First-principles data

r2SCAN+SOC gives ordered In0.75Ga0.25Bi (No. 215) an average DOS within approximately ±0.4 eV of the Fermi level of 0.387 states/eV per atom. HSE12s predicts that Ga substituting for Ge (site 1 of 3) in La2Pd3AgGe4 (C222) (1 in 12) has an average DOS within approximately ±0.4 eV of the Fermi level of 0.387 states/eV per atom. HSE12s gives a CaGe2Zn3(100) slab (No. 12) (7.2 Å thick film) (remark: doubtful: it includes the strain energy of another functional's geometry) a γ_surf of 0.8 J m-2. r2SCAN gives the point defect V_Sn× in ClLa5Sn3 (No. 193) (36-atom supercell) (remark: doubtful: the average over energy may be far from the value at the Fermi level itself, and can even change the other way) an average DOS within approximately ±0.4 eV of the Fermi level of 0.822 states/eV per atom. HSE06 gives gallium niobate (No. 30) a V/N of 11 Å³ per atom. Experimentally, GaNbO4 (C2) has a volume of 12.59 Å³/atom (diffraction). PBEsol gives a Co5NiPt6(001) slab (No. 71) (5.6 Å thick film) a mean NN distance of 2.583 Å, a separation of the film's two opposite outermost atomic planes of 3.725 Å and a shortest interatomic contact of 2.560 Å. LDA predicts that the point defect Pb_Cu in BeCu2S4Si (No. 121) (on 1 of 10 sublattice sites) (remark: doubtful) has a net spin magnetisation per cell of 0.011 Bohr magnetons and a highest spin magnetic moment among all atomic sites of 0.001 Bohr magnetons. rev-vdW-DF2 predicts that the point defect Y_La in InLa2Rh2 (No. 127) (on 1 of 12 sublattice sites) (remark: doubtful: it includes the strain energy of another functional's geometry) has a substitution energy of -0.2 eV. HSE06 predicts that the (11-20) surface of NaLiBe2P2 (P-3m1) (9.1 Å film) has an ionization energy of 5.0 eV. PBEsol predicts that the point defect Bi_Si (next to 4 Mo, 1 Si and 4 Ti) in Mo3Si4Ti2 (No. 14) (on 1 of 16 sublattice sites) has a substitution energy of 3.3 eV. r2SCAN predicts that a neutral Tc vacancy (6-fold site) in C14 Laves phase ScTc2 (P63/mmc) (36-atom cell) has an average DOS within approximately ±0.4 eV of the Fermi level of 0.890 states/eV per atom. HSE06 gives a perovskite cadmium metastannate(100) slab (8.4 Å thick film) a theoretical energy gap of 2.4 eV. When bulk CdSnO3 (Pnma) is measured, the band gap is 3.0 eV (powder). LDA gives a Ca4NSb2(100) slab (No. 139) (9.5 Å thick film) an average DOS within approximately ±0.2 eV of the Fermi level of 0.963 states/eV per atom. r2SCAN predicts that the point defect Ru_Co (site 4 of 7) in Co7CuNi2 (No. 156) (Ru doping level: 14.3%) has an average DOS within approximately ±0.4 eV of the Fermi level of 0.822 states/eV per atom, a spin polarisation near the Fermi level of -45.04 %, a net spin magnetisation per cell of 12.6 Bohr magnetons and a highest spin magnetic moment among all atomic sites of 1.955 Bohr magnetons. r2SCAN gives the (100) surface of Nb8W2Mo (C2/m) (11.5 Å film) an electron work function of 3.7 eV. rVV10 gives As substituting for Se (site 4 of 5) in HfPt3Se5Te3 (P3m1) (1 in 15) an average DOS within approximately ±0.4 eV of the Fermi level of 0.334 states/eV per atom. PBEsol predicts that AsIn2Mg4N8P (No. 6) has a V/N of 12 Å³ per atom. PBEsol gives Ca3Si4Zn2 (No. 12) a θD from elastic constants of 447.2 K. MS-PBEl predicts that an Ag3Pt2(10-11) slab (No. 166) (4.8 Å thick film) has an average DOS within approximately ±0.2 eV of the Fermi level of 0.524 states/eV per atom. r2SCAN predicts that an In4LaRu(001) slab (No. 51) (7.4 Å thick film) has a γ_surf of 1.0 J m-2. HSEsol predicts that M-yttrium tantalate has a theoretical largest spacing between adjacent energy levels near the Fermi level of 5.659 eV and a theoretical ε(lowest unoccupied) − ε(highest occupied) of 5.659 eV. In the lab, YTaO4 (C2/c) shows an optical gap of 5.0 eV (single crystal, absorption edge from Tauc plots of polarized transmittance). HSE12s gives Y6CoNiTe2 (Pm) a V/N of 26 Å³ per atom. PET-OMAD-S (machine-learned potential) predicts that CaGe4In2Ir4 (No. 121) has a lowest optical phonon frequency at Γ (imaginary shown as negative) of 51.00 cm^-1. HSE12 predicts that the (100) surface of AgCl (P42/mnm) (14.1 Å film) (remark: doubtful: it includes the strain energy of another functional's geometry) has a γ_surf of 0.1 J m-2. HSE06 predicts that the point defect Zn_Na (site 1 of 2) in Cl6Na2SnSr (No. 146) (on 1 of 8 sublattice sites) (remark: doubtful: it includes the strain energy of another functional's geometry) has a substitution energy of 3.6 eV. PBEsol gives the (10-10) surface of BaIrGa2 (R-3m) (12.3 Å film) an electron work function of 3.3 eV. HSE06 gives AgCoY4 (No. 15) a theoretical energy gap of 0.0 eV. rVV10 predicts that a nanosheet of CoPtSe4 (No. 10) (3-layer) has an electron work function of 5.6 eV. optPBE-vdW gives a Fe5Ir4(110) slab (No. 139) (11.0 Å thick film) a magnetic moment of 1.4 μB/atom. HSE06 predicts that an Al2In3PSb4(11-20) slab (No. 160) (8.8 Å thick film) (remark: doubtful: it includes the strain energy of another functional's geometry) has a γ_surf of 0.5 J m-2. r2SCAN+D3(BJ) predicts that the point defect As_Se (site 1 of 4) in Ga3In3S2Se4 (No. 156) (on 1 of 12 sublattice sites) has an a of 3.835 Å, a cell length c of 24.20 Å, a doped-site bond distance d_avg, averaged over the 3 nearest neighbours of 2.563 Å and a volumetric strain based on volume per atom of -0.753 %. HSE12 predicts that a (0001)-oriented film of Ni3Ta (thickness: approx. 13 Å) has a theoretical energy gap of 0.0 eV.